Calculated properties

Q: What does DFT-r2SCAN give for the (101̄2) surface of hexagonal DyBeSi (dysprosium beryllium silicide) (P6₃/mmc)?
A: The WF is 3.78 eV.

Q: What does DFT-r2SCAN give for orthorhombic CsNiGe (cesium nickel germanide) (Pnma)?
A: The heat of formation is -0.13 eV atom⁻¹.

Task: estimate the DFT-r2SCAN result for orthorhombic intermetallic Sc₂Hf (Cmcm).
Answer: heat of formation 0.04 eV atom⁻¹

Task: estimate the r²SCAN+rVV10 result for cubic Mg₂SiS₄ (Fd3̄m).
Answer: atomic volume 18.6 Å^3/atom

Q: What does DFT-r2SCAN give for wolframite-type ScTaO4 (P2/c)?
A: The atomic volume is 11.6 Å^3/atom.

Q: What does HSE06, with the vacuum from r²SCAN+rVV10 give for the (0001) surface of trigonal Na₂B₃N₃S (P321)?
A: The HSE06 ionisation potential (IP) is 3.95 eV and the E_vac − EC (HSE06) is 0.77 eV.

Q: What does our DFT code (PBEsol) give for Si: silicon with 1 B, 1 N and 2 H added, and 1 Si removed, structure 74053e?
A: The energy relative to the starting structure is -0.46 eV.

Task: estimate the DFT-r2SCAN result for the (0001) surface of hexagonal intermetallic Cs₂Pt₃Pb₅ (P6/mmm).
Answer: surface energy σ 0.03 J/m2

Q: What does r²SCAN+rVV10 give for orthorhombic PbSbF₅ (Pbcm)?
A: The self-trapping energy for holes is 1.37 eV and the ε_STH − ε_VBM is 3.04 eV.

Task: estimate the r²SCAN+rVV10, averaged at 300 K result for monoclinic GaInO₂Cl₂ (P2/c).
Answer: average effective mass of holes 2.07 m0

Q: What does DFT-r2SCAN give for hexagonal PmPdAs (promethium palladium arsenide) (P6₃/mmc) (remark: 4f moments left out)?
A: The magnetic moment per atom is 0.00 μ_B/atom.

Q: What does DFT (LDA) give for Ni2Si (Pnma) (compare: mixture)?
A: The LDA equilibrium volume is 10.32 Å^3/atom and the formation energy in the local density approximation is -0.645 eV atom⁻¹.
In experiments on it, the volume is 10.92 Å³/atom (diffraction) and the formation enthalpy is -34.1 kcal/mol (orthorhombic, 298 K).

Q: What does DFT-r2SCAN give for monoclinic TiLi₂O₃?
A: The self-trapping energy of the electron polaron is 0.70 eV, the self-trapped electron level depth is 1.81 eV and the depth of the self-trapped electron level on Ti is 1.81 eV.

Task: estimate the DFT-r2SCAN result for the (1 0 1̄) surface of triclinic ZnAl₂Rh₂O₇ (zinc aluminum rhodium oxide) (P1̄).
Answer: surface energy σ 1.36 J/m2

Task: estimate the r²SCAN+rVV10 result for monoclinic LiGaI₂ (lithium gallium iodide) (P2₁/m).
Answer: heat of formation -0.82 eV atom⁻¹

Task: estimate the DFT-r2SCAN result for hexagonal Ti₃Nb₇Ge₆ (titanium niobium germanide) (P6̄2m) (remark: the magnetic order is undecided).
Answer: magnetic moment per atom 0.14 μ_B/atom

Q: What does HSE (33% exact exchange) defect energies in mass action give for zinc-doped GaSb containing 20 mol% GaAs, with a dopant concentration of 10^19.7 cm⁻³, grown at 700 °C and anion share 0.42 (remark: in holes, at the solubility limit)?
A: The log10 of the maximum achievable doping in cm⁻³ is 20.36.

Q: What does VASP (PBE, rigid bands) give for CN|Si1Ge1Si1|F at −0.3% strain with 20×10¹² holes per cm²?
A: The band gap change due to the Stark effect is 12 meV, the gate voltage is -5.46 V and the SiO₂-equivalent thickness of the total gate capacitance is 1.79 nm.

Task: estimate the DFT-r2SCAN result for the (213̄0) surface of hexagonal intermetallic Li₄PtIn (P6/mmm).
Answer: WF 3.28 eV

Q: What does r²SCAN+rVV10 give for orthorhombic Ba₃PN (Pnma)?
A: The heat of formation is -0.98 eV atom⁻¹.

Q: What does DFT-PBEsol give for Sb-doped Ag (dilute limit, +1 GPa, 192 °C) (remark: positive pressure is hydrostatic tension)?
A: The solute–vacancy binding energy is 0.217 eV, the exchange barrier Eex is 0.499 eV and the ΔV_rel(solute) is 6.74 Å3.

Q: What does DFT-r2SCAN give for the (0 0 1) surface of tetragonal BaCo₂Ge₂ (barium cobalt germanide) (I4/mmm)?
A: The surface energy σ is 0.82 J/m2.

Task: estimate the optB86b-vdW result for the (1 1 0) surface of tetragonal Cs₂GeI₄ (I4/mmm).
Answer: surface energy σ 0.20 J/m2

Task: estimate the DFT-r2SCAN result for Ni5Be (P2/m).
Answer: D_calc 8.38 g/cc, signed distance to the hull of all other phases (positive above) 47 meV atom⁻¹, cohesive energy Ec 4.62 eV atom⁻¹ and density of states at the Fermi level 0.84 per eV per atom

Q: What does DFT-HSE06 give for tetragonal Cu₂IBr (P4/nmm)?
A: The calculated bandgap energy is 2.32 eV.

Task: estimate the band alignment in G0W0 (on r²SCAN's bands) result for the (0 0 1) surface of α-ZrNCl (Pmmn).
Answer: quasiparticle ionisation energy (IE) from G_0W_0 7.49 eV and electron affinity χ of the lowest-energy surface from G_0W_0 4.31 eV

Q: What does DFT-r2SCAN give for monoclinic BaSiAs₂ (C2/m)?
A: The heat of formation is -0.78 eV atom⁻¹.

Q: What does DFT-r2SCAN give for spinel Al₂CdO₄?
A: The magnetic moment per atom is 0.00 μ_B/atom.

Q: What does r²SCAN+rVV10 give for Ba2Cu2ThTe5 (C2/m)?
A: The lowest antisite pair formation energy is 1.30 eV.

Q: What does VASP (PBEsol) give for Nb Σ3(112) with C?
A: The E_seg is -0.312 eV per solute, the grain boundary embrittling potency is -0.439 eV per solute and the E_seg of the least bound solute is -0.312 eV.

Q: What does DFT-HSE06 give for InSnAsO6 (P312)?
A: The calculated minimum direct band gap is 3.27 eV.

Task: estimate the DFT-PBE result for orthorhombic Li₂Ba₂Ge₃ (lithium barium germanide) (Cmcm).
Answer: D_calc 4.54 g/cc, signed distance to the hull of all other phases (positive above) 39 meV atom⁻¹, cohesive energy Ec 3.08 eV atom⁻¹ and density of states at the Fermi level 0.68 per eV per atom